DFT results

HSE03 run on TiCs4GeCl12 in R-3m finished: calculated bandgap energy = 3.4 eV
PBE+D3(BJ) run on Ga7InSe7S in P3m1 finished: electron effective mass = 0.12 mₑ
PBE run on ordered In1.5Al0.5O3 in R-3, R3 ordered phase, 12% dissimilar pairs finished: formation energy = -1.9 eV per atom
SevenNet-l3i5 (machine-learned potential) run on face-centered cubic titanium finished: mean atomic volume = 17 Å3/atom [expt.: Ti (P63/mmc): volume = 17.66 Å³/atom (diffraction)]
PBE run on NbSe2Br2 in C2/m, +3.6% biaxial strain in the (001) plane, other dimensions held (remark: doubtful) finished: hole effective mass mh* harmonically averaged over directions = 1.568 mₑ
r2SCAN run on ReHf2WS5Se3 in Pm (remark: doubtful: it includes the strain energy of another functional's geometry) finished: formation energy = -1.0 eV per atom
PBEsol run on InLi in Pm-3m (remark: doubtful) finished: electronic DOS in a window of about ±0.2 eV centered on the Fermi energy = 0.303 states/eV per atom
PBE run on BiSnInAg9 in P3m1 finished: formation energy = 0.0 eV per atom
PBE+D3(BJ) run on SnTiS2Se2 in C2/m finished: mean atomic volume = 22 Å3/atom
SevenNet-l3i5 (machine-learned potential) run on matlockite (PbFCl) in P4/nmm, +1.5% equibiaxial strain in (001) finished: strain energy = 1.569 meV per atom, average in-plane normal stress (+ tensile, − compressive) = 0.778 GPa
LDA run on TaWIr3Cu in R3m finished: calculated bandgap energy = 0.0 eV
rSCAN run on rock salt barium telluride in Fm-3m finished: Hill-averaged shear modulus GH = 17.99 GPa, E_Hill = 45.00 GPa, elastic stiffness constant C11 = 72.04 GPa, elastic stiffness constant C12 = 9.16 GPa, elastic stiffness constant C44 = 12.15 GPa
revPBE run on CoRu in P3m1 finished: electronic DOS in a window of about ±0.2 eV centered on the Fermi energy = 1.057 states/eV per atom, spin polarisation near the Fermi level = -2.97 %, highest spin magnetic moment among all atomic sites = 1.451 μ_B
r2SCAN run on Ta5Zr2NbSi4 in Cmm2 finished: formation energy = -0.6 eV per atom
TPSS run on Zn2GeHfO6 in R3 finished: calculated lowest direct bandgap = 3.085 eV
PBE run on Cs2Pb2Br3I3 in Pmmm, at 1 GPa finished: hole effective mass mh* harmonically averaged over directions = 0.097 mₑ